According to DFT-PBEsol, a Zn substitutional on Si in LaCuSi (space group P63/mmc) (1 out of 8) has a density of states within about 0.4 eV of the Fermi level of 0.710 states/eV per atom.

According to optB88-vdW, a neutral vacancy on the W sublattice in WMoTe4 (space group P21/m) (simulation box of 24 atoms) has a density of states within about 0.4 eV of the Fermi level of 0.478 states/eV per atom.

At the DFT-PBE level, an In substitutional on Fe (site 3 of 3) in CrFeTe2 (space group P3m1) (In doping level: 11.1%) shows a density of states within about 0.4 eV of the Fermi level of 0.762 states/eV per atom, a spin polarisation near the Fermi level of 9.70 %, a net spin moment of the cell of 43.06 μB and a largest spin moment on one atom of 3.575 μB.

According to DFT-r2SCAN, Ti2AlN (space group P63/mmc) has a density of states within about 0.4 eV of the Fermi level of 0.426 states/eV per atom.

According to DFT-PBE, a neutral vacancy on the As sublattice (site 4 of 4) in In5NAs4 (space group Cm) (simulation box of 30 atoms) has a density of states within about 0.4 eV of the Fermi level of 0.144 states/eV per atom.

At the DFT-r2SCAN level, Sc3B5As8 (space group Pm) shows a density of states within about 0.4 eV of the Fermi level of 0.245 states/eV per atom.

According to DFT-PBEsol, HfC (space group I4/mmm) ((001) biaxial strain, ε∥ = +1%) has a density of states within about 0.4 eV of the Fermi level of 0.150 states/eV per atom.

At the WC level, Fe7Pd (space group Im-3m) shows a density of states within about 0.4 eV of the Fermi level of 0.902 states/eV per atom, a spin polarisation near the Fermi level of -25.15 % and a largest spin moment on one atom of 2.619 μB.

At the DFT-PBEsol level, Au substituting for Cu in IrCo2CuAl4 (space group R-3m) (1 in 4) shows a density of states within about 0.4 eV of the Fermi level of 0.463 states/eV per atom, a spin polarisation near the Fermi level of -4.59 % and a largest spin moment on one atom of 0.169 μB.

According to LAK, a Cl substitutional on P in In2TeP (space group R-3m) (1 out of 7) has a density of states within about 0.4 eV of the Fermi level of 0.254 states/eV per atom.

According to GFN1-xTB (tight binding), a W substitutional on Nb in NbSSe (space group P-3m1) (1 out of 8) (remark: doubtful: it relaxed to a cell whose proportions differ from the given one's by over 8%) has a density of states within about 0.4 eV of the Fermi level of 0.859 states/eV per atom.

According to r2SCAN+D3(BJ), a neutral vacancy on the Te sublattice (next to 1 Sn and 2 Zr) in a sheet of ZrSnTe4 (simulation box of 36 atoms) has a density of states within about 0.4 eV of the Fermi level of 0.274 states/eV per atom.

At the DFT-PBE level, a neutral vacancy on the Co sublattice in ScTiCo4 (space group F-43m) (simulation box of 24 atoms) (remark: doubtful) shows a density of states within about 0.4 eV of the Fermi level of 1.268 states/eV per atom, a spin polarisation near the Fermi level of -36.63 %, a net spin moment of the cell of 10.39 μB and a largest spin moment on one atom of 1.072 μB.

According to optB88-vdW, neutral interstitial Ta in TaPtSe4 (space group P-3m1) (simulation box of 24 atoms) has a density of states within about 0.4 eV of the Fermi level of 0.448 states/eV per atom.

According to DFT-PBEsol, Fe (space group Fm-3m) (remark: doubtful) has a density of states within about 0.4 eV of the Fermi level of 1.645 states/eV per atom, a Drude plasma energy (mean over directions) of 8.531 eV and a resistivity times mean free path, ρλ (mean over directions) of 3.066 10⁻¹⁶ Ω m². Experimentally, Fe (Im-3m) has a plasma energy of 4.09 eV (Drude fit by eye to infrared optical constants).

According to DFT-r2SCAN, a neutral Co-on-Al antisite in CoAl (space group P213) (32-atom cell) (remark: doubtful: the average over energy may be far from the value at the Fermi level itself, and can even change the other way) has a density of states within about 0.4 eV of the Fermi level of 0.686 states/eV per atom.

At the optB88-vdW level, a P substitutional on Sb in Ti3Sb (space group Pm-3n) (P doping level: 12.5%) shows a density of states within about 0.4 eV of the Fermi level of 1.435 states/eV per atom.

According to PBE+D3(BJ), Pt5SSe7Te2 (space group Cm) has a density of states within about 0.4 eV of the Fermi level of 0.287 states/eV per atom.

At the DFT-PBEsol level, an Au substitutional on Pd in PtPdSi (space group I-4m2) (1 out of 8) shows a density of states within about 0.4 eV of the Fermi level of 0.418 states/eV per atom.

At the DFT-PBE level, ScB2 (space group Cmmm) shows a density of states within about 0.4 eV of the Fermi level of 0.291 states/eV per atom.

According to DFT-r2SCAN, a Nb substitutional on Ta (next to 6 Te) in TaSTe (space group P-6m2) (Nb doping level: 25%) (remark: doubtful) has a density of states within about 0.4 eV of the Fermi level of 0.801 states/eV per atom.

According to DFT-PBE, Hf2Te2H3F (space group Fmmm) has a density of states within about 0.4 eV of the Fermi level of 0.262 states/eV per atom.

According to DFT-r2SCAN, P substituting for S in pyrite-type OsS2 (space group Pa-3) (1 in 32) (remark: doubtful) has a density of states within about 0.4 eV of the Fermi level of 0.156 states/eV per atom.

At the RPBE level, ZrTi2N3 (space group C2/m) shows a density of states within about 0.4 eV of the Fermi level of 0.434 states/eV per atom.